DFT results

Within DFT-HSE06, AuCu3-type uranium trialuminide is found to have an atomic volume of 19.7 Å3/atom. When UAl3 (Pm-3m) is measured, the volume is 19.23 Å³/atom (diffraction).
Within DFT-r2SCAN, thallium selenide iodide (space group P4/mnc) is found to have an E_form of -0.70 eV/atom. Experimentally, Tl6SeI4 (P4/mnc) has a formation enthalpy of -609.7 kJ/mol (298 K, EMF).
rutile cobaltous fluoride was studied in r2SCAN-L, where its a equals 4.667 Å and its lattice parameter c equals 3.222 Å. Experimentally, it has a = 4.696, c = 3.179 Å (293 K, diffraction).
Within PBE0, barium copper sulfide fluoride (space group P4/nmm) is found to have an atomic volume of 19.1 Å3/atom.
tantalum(III) chloride (space group C2/m) was studied in DFT-PBE, where its a equals 6.274 Å, its length of lattice vector b equals 9.914 Å, its lattice parameter c equals 7.217 Å and its β equals 102.16 deg.
Within revPBE, sodium β-alumina (space group P6₃/mmc) is found to have a bulk elastic modulus of 145 GPa. As measured, NaAl11O17 (P63/mmc) has a bulk modulus of 150 GPa (beta alumina, ceramic, nominal composition).
Within RPA, sodium magnesium trifluoride (space group Pnma) (on the r2SCAN structure) is found to have a bulk elastic modulus of 78 GPa. In the lab, it shows a bulk modulus of 75.6 GPa (single crystal, Brillouin scattering).
tetraindium triselenide (space group Pnnm) was studied in PBE+D3, where its a equals 12.328 Å, its length of lattice vector b equals 15.145 Å and its lattice parameter c equals 4.129 Å. In the lab, it shows a = 15.287, b = 12.306, c = 4.08 Å (powder X-ray diffraction, on the paper's own axes).
Within PET-OMat (a learned potential that was trained on PBE), at its own relaxed structure and not DFT's, Pt₂B (space group P6₃/mmc) is found to have an E_form of -0.19 eV/atom.
Within SCAN, B1 holmium(III) nitride is found to have an atomic volume of 14.2 Å3/atom. Experiment gives HoN (Fm-3m) a volume of 14.47 Å³/atom (diffraction).
WCl4 (space group C2/m) was studied in DFT-r2SCAN, where its E_form equals -1.04 eV/atom. Experiment gives it a formation enthalpy of -443 kJ/mol (298 K).
Tl₂Hg₃Te₄ (space group C2/c) was studied in DFT-r2SCAN, where its E_form equals -0.26 eV/atom.
Cs₃Bi₂I₆Cl₃ (space group P3̄m1) was studied in r2SCANh, where its calculated E_gap equals 2.88 eV. As measured, it has a band gap of 2.07 eV.
cubic boron monoarsenide was studied in PBEsol, Reuss's bound at 300 K, on the crystal relaxed again in that, where its bulk elastic modulus equals 136 GPa. In the lab, it shows a bulk modulus of 148 GPa (zinc blende).
Within rev-vdW-DF2, under hydrostatic pressure, alpha-manganomanganic oxide is found to have a bulk elastic modulus of 125 GPa. When Mn3O4 (I41/amd) is measured, the bulk modulus is 137 GPa (hausmannite, powder, isothermal, K' assumed 4, diamond anvil cell XRD).
CaMgSi (space group Pnma) was studied in B3LYP, where its Debye temperature θ_D equals 496 K.